First-principles data

Calculations on rhombohedral ZrTaFe3Co in R3m, #160 with PBEsol+DMFT yield a calculated energy gap of 0.00 eV. With DFT-r2SCAN, we obtain for Al4Zr2C5 in R-3m (-0.75% biaxial strain in the (10-10) plane) a mean density of states in a window of roughly ±0.4 eV centred on E_F of 0.153 states/eV per atom, an E_strained − E_unstrained of 1.822 meV per atom and a mean in-plane stress (negative in compression) of -3.269 GPa. With HSE06+D3, we obtain for orthorhombic C2H4S2 in Pna2_1, #33 (at a pressure of 3 GPa) an a-axis lattice constant of 11.54 angstrom, a lattice parameter b of 3.684 angstrom, a lattice parameter c of 8.649 angstrom, a theoretical density of 1.665 g/cm^3, a mean nearest-neighbour (NN) spacing of 1.272 angstrom and a minimum distance from S to its nearest neighbors of 1.354 angstrom. When unstrained SO2 (Aea2) is measured, the volume is 18.45 Å³/atom (143 K, diffraction). With r²SCAN+D3(BJ), we obtain for orthorhombic SO2 in Aea2, #41 (ε_[010] = +1%, uniaxial) a cell volume per atom of 16.9 A^3/atom. Calculations on rhombohedral LiNCO in R-3, #148 with rev-vdW-DF2 yield a cell volume per atom of 13.1 A^3/atom. Calculations on tetragonal HfCdMg2 in P4/mmm, #123 with DFT-HSE06 yield a calculated energy gap of 0.00 eV. With EAM (force field), we obtain for hexagonal CoNiCu2 in P-6m2, #187 a B_0 of 133 GPa. Calculations on monoclinic SnSi4O9 in C2, #5 with DFT-r2SCAN (remark: doubtful) yield an effective mass of electrons of 1.44 m_e. With DFT-PBEsol, we obtain for monoclinic ordered PbSr0.5Ca0.5Te2 in P2/m, #10 a formation enthalpy of -1.00 eV/atom. Calculations on orthorhombic CoNi4Ag3 in Cmmm, #65 with r²SCAN+rVV10 (remark: doubtful: it includes the strain energy of another functional's geometry) yield a formation enthalpy of 0.31 eV/atom. With GLLB-SC, we obtain for R-Nb2O5 (ε_[001] = +1.2%, uniaxial) (remark: doubtful) an orientationally averaged effective hole mass (harmonic average) of 2.492 m_e. Calculations on rhombohedral TbOF in R-3m, #166 with PET-OMat-S (machine-learned potential) yield a cell volume per atom of 13.6 A^3/atom. Calculations on tetragonal Cd4Sb2S in I4/mmm, #139 with DFT-PBEsol yield a cell volume per atom of 26.7 A^3/atom. With PBEsol+DMFT, we obtain for cubic FeZn6 in Fm-3m, #225 (+2% (111) biaxial strain) a max. long-lived d moment (PM state) of 0.514 Bohr magnetons, a max. d-shell μ_inst of 1.751 Bohr magnetons and a quasiparticle mass renormalization of 1.423. Calculations on monoclinic C2H4N2S2 in P2_1/c, #14 with HSE06+D3 yield a calculated min. direct gap of 3.300 eV. Calculations on ST12 Ge (+3% (100) biaxial strain) with DFT-HSE06 (remark: doubtful: the k-mesh, or the interpolation on it, may be too coarse) yield a strong-absorption edge at α = 10 × 10⁴ cm⁻¹ of 1.578 eV.